Cs₂Ca₉S₉BrCl (P4/mmm, No. 123)
functional: r2SCAN
bulk modulus: 35 GPa

Mn₃B (P2₁/m, No. 11)
functional: r2SCAN
bulk modulus: 100 GPa

YNb₃O₆ (R32, No. 155)
functional: r2SCAN
bulk modulus: 170 GPa

Y₂Fe₃Ir (R-3m, No. 166)
functional: r2SCAN
bulk modulus: 122 GPa

Cs₃RbPb₂Sn₂ (P23, No. 195)
functional: r2SCAN+rVV10
bulk modulus: 12 GPa

V₂O₅ (vanadium pentoxide) (P2₁/m, No. 11)
functional: r2SCAN+U+rVV10
bulk modulus: 39 GPa
experiment: V2O5 (Pmmn): bulk modulus 50 GPa

AgSnTe₂ (Pmmn, No. 59)
functional: r2SCAN+rVV10
bulk modulus: 59 GPa

hexagonal diiron phosphide
functional: r2SCAN
bulk modulus: 226 GPa
experiment: bulk modulus 165 GPa (powder)

Zn₃Mn₅O₈ (P6₃mc, No. 186)
functional: r2SCAN+U
bulk modulus: 130 GPa

Li₂CdGe (F-43m, No. 216)
functional: r2SCAN
bulk modulus: 49 GPa

Li₂YMn₂Zr₂N₆H (Cm, No. 8)
functional: r2SCAN
bulk modulus: 134 GPa

Co₂PdPt (P-6m2, No. 187)
functional: r2SCAN
bulk modulus: 217 GPa

Cr₃Ru₄Zn (Im-3m, No. 229)
functional: r2SCAN
bulk modulus: 214 GPa

Ta₂Mn₃Co (P6₃/mmc, No. 194)
functional: r2SCAN
bulk modulus: 165 GPa

NaFe₄In₂SbO₁₂ (R3, No. 146)
functional: r2SCAN+U
bulk modulus: 182 GPa

CaCl₂F₁₂ (P-3, No. 147)
functional: r2SCAN
bulk modulus: 6 GPa